LDA predicts that Ga substituting for Ca in Ca2Ta2O7 in Fd-3m (1 in 8) has a theoretical largest spacing between adjacent energy levels near the Fermi level of 2.659 eV and a theoretical E_LUMO − E_HOMO of 0.000 eV.
r²SCAN+D3(BJ)-ATM predicts that Se3 Zr1 in P21/m, no. 11 has a theoretical largest spacing between adjacent energy levels near the Fermi level of 0.626 eV and a theoretical E_LUMO − E_HOMO of 0.626 eV. As measured, it has an optical gap of 1.25 eV (Se3 Zr1 type).
PBEsol predicts that a Pd-for-Hg substitution in α-HgS (1 out of 12) has a theoretical largest spacing between adjacent energy levels near the Fermi level of 0.444 eV and a theoretical E_LUMO − E_HOMO of 0.444 eV. When undoped HgS (α (cinnabar, hexagonal), P3121) is measured, the band gap is 2.0 eV.
HSE06 predicts that a neutral Os vacancy in Sr2OsH6 in Fm-3m (72-atom cell) has a theoretical largest spacing between adjacent energy levels near the Fermi level of 2.995 eV, a theoretical E_LUMO − E_HOMO of 0.000 eV, a total spin moment ms of the cell of 2 μ_B and a maximum site-projected spin moment of 0.171 μ_B.
r²SCAN gives Se substituting for S (site 2 of 3) in ZrS2 in C2/m (16.7% Se) a theoretical largest spacing between adjacent energy levels near the Fermi level of 1.153 eV and a theoretical E_LUMO − E_HOMO of 1.153 eV. Experiment gives undoped ZrS2 (P-3m1) a band gap of 1.82 eV.
mBJ predicts that CuSiO3 in Pmma (remark: not the ground state; doubtful) has a theoretical largest spacing between adjacent energy levels near the Fermi level of 3.243 eV. As measured, CuSiO3 (dehydrated dioptase, R-3) has a band gap of 3.52 eV (powder, 300 K, UV-VIS reflectance).
PBEsol gives a Pb-for-In substitution in In1 Mg2 Na1 Se4 in I-42m, no. 121 (1 out of 5) a theoretical largest spacing between adjacent energy levels near the Fermi level of 0.960 eV and a theoretical E_LUMO − E_HOMO of 0.099 eV.
HSE06 predicts that Hg substituting for Al in BeAl2SiN4 in I-42m (1 in 16) has a theoretical largest spacing between adjacent energy levels near the Fermi level of 3.311 eV, a total spin moment ms of the cell of 1 μ_B and a maximum site-projected spin moment of 0.127 μ_B.